DFT results

Ba2 Ge2 Sr1 [P2₁/c] was studied in r²SCAN (remark: the magnetic order is undecided), where its largest atomic magnetic moment equals 0.04 μB, its Js equals 0.01 T and its abs((N_↑ − N_↓)/(N_↑ + N_↓)) at EF equals 16 %.

Within r²SCAN, B6 Co6 Cr1 Mn4 V1 [Pm] is found to have a largest atomic magnetic moment of 3.01 μB, a Js of 1.38 T, an abs((N_↑ − N_↓)/(N_↑ + N_↓)) at EF of 40 % and a lowest energy among non-FM spin configurations, referenced to FM of 17 meV per magnetic atom.

Within r²SCAN, Mn3 P2 [R32] is found to have a largest atomic magnetic moment of 3.81 μB, a Js of 0.00 T and a lowest energy among non-FM spin configurations, referenced to FM of -277 meV per magnetic atom.

Sr2NbMoO6 [I4/m] was studied in HSE, where its largest atomic magnetic moment equals 1.51 μB, its Js equals 0.00 T and its lowest energy among non-FM spin configurations, referenced to FM equals -104 meV per magnetic atom.

F6 La1 Mn1 [C2/c] was studied in r2SCAN+U, where its largest atomic magnetic moment equals 3.27 μB, its Js equals 0.00 T and its lowest energy among non-FM spin configurations, referenced to FM equals -0.7 meV per magnetic atom.

Within r²SCAN, Ca1 Hf1 O1 [Pmmn] (remark: the magnetic order is undecided) is found to have a largest atomic magnetic moment of 0.10 μB, a Js of 0.01 T and an abs((N_↑ − N_↓)/(N_↑ + N_↓)) at EF of 8 %.

Within r²SCAN, Cu2 O5 Pt1 Ru1 [P1̄] (remark: the magnetic order is undecided) is found to have a largest atomic magnetic moment of 0.82 μB, a Js of 0.06 T and an abs((N_↑ − N_↓)/(N_↑ + N_↓)) at EF of 48 %.

Within r²SCAN, Al2 Cr3 V1 [P3̄m1] is found to have a largest atomic magnetic moment of 2.77 μB, a Js of 0.90 T and an abs((N_↑ − N_↓)/(N_↑ + N_↓)) at EF of 23 %.

Within r²SCAN, PaNiAg4 [C2] (remark: the magnetic order is undecided) is found to have a largest atomic magnetic moment of 0.22 μB, a Js of 0.01 T, an abs((N_↑ − N_↓)/(N_↑ + N_↓)) at EF of 4 % and a lowest energy among non-FM spin configurations, referenced to FM of 0.0 meV per magnetic atom.

ZnRuF7 [Imma] was studied in r2SCAN+rVV10, where its largest atomic magnetic moment equals 1.57 μB, its Js equals 0.00 T and its lowest energy among non-FM spin configurations, referenced to FM equals -3 meV per magnetic atom.

Sc3NbO [Pm-3m] was studied in r²SCAN, where its largest atomic magnetic moment equals 0.60 μB, its Js equals 0.14 T, its abs((N_↑ − N_↓)/(N_↑ + N_↓)) at EF equals 45 % and its lowest energy among non-FM spin configurations, referenced to FM equals 25 meV per magnetic atom.

Sr3MnO5 [P4/nmm] was studied in r2SCAN+U, where its largest atomic magnetic moment equals 2.53 μB, its Js equals 0.00 T and its lowest energy among non-FM spin configurations, referenced to FM equals -65 meV per magnetic atom.

Within r²SCAN, CrGe4 [P-3m1] is found to have a largest atomic magnetic moment of 3.01 μB, a Js of 0.00 T and an abs((N_↑ − N_↓)/(N_↑ + N_↓)) at EF of 0.00 %.

Within r²SCAN, Au1 Pd1 Pt2 [R3̄m] (remark: the magnetic order is undecided) is found to have a largest atomic magnetic moment of 0.27 μB, a Js of 0.11 T, an abs((N_↑ − N_↓)/(N_↑ + N_↓)) at EF of 19 % and a lowest energy among non-FM spin configurations, referenced to FM of 0.0 meV per magnetic atom.

Within r²SCAN, K4 O4 Ru1 [I4/m] is found to have a largest atomic magnetic moment of 1.85 μB and a Js of 0.28 T.

Within r2SCAN+U, Mg4Mo2O9 [C2/c] is found to have a largest atomic magnetic moment of 0.49 μB, a Js of 0.15 T and a lowest energy among non-FM spin configurations, referenced to FM of 1 meV per magnetic atom.

Mn2 S5 Si1 Zn1 [P2₁] was studied in r2SCAN+rVV10, where its largest atomic magnetic moment equals 4.12 μB, its Js equals 0.00 T and its lowest energy among non-FM spin configurations, referenced to FM equals -90 meV per magnetic atom.

Within r2SCAN+U, Cu2 Ni1 O5 Te1 [C2/m] (remark: the magnetic order is undecided) is found to have a largest atomic magnetic moment of 1.68 μB, a Js of 0.00 T and a lowest energy among non-FM spin configurations, referenced to FM of -0.8 meV per magnetic atom.

KFeO2 [Pna21] was studied in r2SCAN+U, where its largest atomic magnetic moment equals 3.70 μB, its Js equals 0.00 T and its lowest energy among non-FM spin configurations, referenced to FM equals -297 meV per magnetic atom. Measurements on KFeO2 (Pbca) find an ordered moment of 3.91 μB (for Fe, neutron powder diffraction).

Fe2 Pd1 S4 [P4₁22] was studied in r2SCAN+rVV10, where its largest atomic magnetic moment equals 3.41 μB, its Js equals 0.09 T, its abs((N_↑ − N_↓)/(N_↑ + N_↓)) at EF equals 18 % and its lowest energy among non-FM spin configurations, referenced to FM equals -234 meV per magnetic atom.

Fe3As [P63/mmc] was studied in GGA-PBEsol, where its largest atomic magnetic moment equals 2.00 μB, its Js equals 1.51 T, its abs((N_↑ − N_↓)/(N_↑ + N_↓)) at EF equals 25 % and its lowest energy among non-FM spin configurations, referenced to FM equals 15 meV per magnetic atom.

Mn1 O5 Rh1 Se1 [P1̄] was studied in r2SCAN+U+rVV10, where its largest atomic magnetic moment equals 3.39 μB, its Js equals 0.00 T, its abs((N_↑ − N_↓)/(N_↑ + N_↓)) at EF equals 0.00 % and its lowest energy among non-FM spin configurations, referenced to FM equals -30 meV per magnetic atom.

Co1 O6 Pd2 Zr1 [P1̄] was studied in r2SCAN+U, where its largest atomic magnetic moment equals 0.47 μB, its Js equals 0.00 T and its lowest energy among non-FM spin configurations, referenced to FM equals -1 meV per magnetic atom.

Within r²SCAN, F3 Ir2 K3 O6 [R3̄c] is found to have a largest atomic magnetic moment of 0.89 μB and a Js of 0.32 T.